Calculated properties

revPBE+D3 gives double perovskite Sr2YTaO6 a volume of 14.1 Å³ per atom. Measurements on it find a volume of 14.04 Å³/atom (293 K, diffraction).